Simulation summary

BAlAsBi [P3m1]
functional: DFT-PBE
compression modulus: 66 GPa

As2In5P3 [Cm]
functional: DFT (LDA)
remark: doubtful: it includes the strain energy of another functional's geometry
ΔE_f: -0.21 eV per atom

27R-carborundum, -0.75% uniaxial strain parallel to [1-100]
functional: PET-OMAD-S (machine-learned potential)
E_strain: 0.840 meV per atom
axial stress under uniaxial loading (tensile positive): -3.400 GPa

HfN2Nb [P4/mmm]
functional: PET-OMat-S (machine-learned potential)
compression modulus: 271 GPa

O3TiY [P3m1], P = 5 GPa
functional: DFT-PBE
volume: 11.7 Å³ per atom
experiment: O3TiY (Pnma) at ambient pressure: volume = 11.47 Å³/atom (127 K, diffraction)

CHf2NTi2 [Pm]
functional: MACE-MPA-0 (machine-learned potential)
ΔE_f: -0.97 eV per atom

CoFeNiPt [Pmmm]
functional: DFT-PBEsol
net spin moment: 1.39 μB per atom
experiment: CoFeNiPt (alloy, Fm-3m): saturation moment per atom = 1.452 μB (50 K, isothermal magnetization)

Co3Sn2Te2 [R-3m]
functional: DFT-PBEsol
volume: 17.9 Å³ per atom

NaKNiF4 [I4mm], +2.4% biaxial strain in the (001) plane
functional: DFT-PBEsol
strain along the (001) plane normal: -1.417 %

HgMg2S4Zn [P4mm]
functional: DFT-PBEsol
calculated density: 5.112 g/cm3
avg. NN distance r_NN: 2.544 Å
unit-cell parameter a: 3.674 Å
unit-cell edge length c: 10.65 Å
average S-site bond length (first coordination sphere): 2.592 Å

paraelectric lithium metaniobate [R-3c]
functional: DFT (r2SCAN)
computed minimum direct energy gap: 2.883 eV
experiment: LiNbO3 (R3c): smallest direct gap = 4.12 eV (optical absorption)

h-BN [P63/mmc], -2% uniaxial strain along [11-20]
functional: DFT (r2SCAN)
average electron effective mass: 0.55 m0